r²SCAN+rVV10 predicts that tetragonal AgCuAl2Te4 [I-4] has a calculated band gap E$_{g}$ of 1.59 eV. Experimentally, Hg2GeTe4 (I-4) has a thermal conductivity of 1 W/(m K) (polycrystal, 323 K, less the electrons' part). Boltzmann equation in r²SCAN+rVV10 predicts that Hg$_{2}$GeTe$_{4}$ [I-4] (temperature: 300) has a r2SCAN BTE lattice thermal conductivity at 300 K, averaged over x, y and z of 1.09 W/m-K, a 300 K lattice thermal conductivity (LTC) in the lowest-κ direction from r2SCAN Boltzmann transport calculations of 0.79 W/m-K, a ratio of largest to smallest principal lattice thermal conductivity at 300 K from the phonon Boltzmann equation at the r²SCAN level of 1.57, a mean ratio of phonon line width to phonon frequency at 300 K (DFT-BTE, r2SCAN) of 2.60 % and a Wigner coherence term as a fraction of the total lattice thermal conductivity at 300 K (r2SCAN, Boltzmann transport) of 5.00 %. DFT (r2SCAN) gives the H interstitial (H$_{i}$) in rock salt indium monoarsenide [Fm-3m] a H–host binding energy for a single guest atom of -0.55 eV, a change in cell volume induced by one extra hydrogen atom of 9.9 Å³ and a H-induced change in net cell magnetic moment (one atom added) of 0.00 μ_B. r²SCANh gives SnCdCu$_{2}$SeS$_{3}$ [Cm] a calculated E$_{g}$ (direct) of 0.90 eV, a volumetric mass density of 5.04 g/cm³ and a formation energy with respect to competing phases of 3 meV atom⁻¹.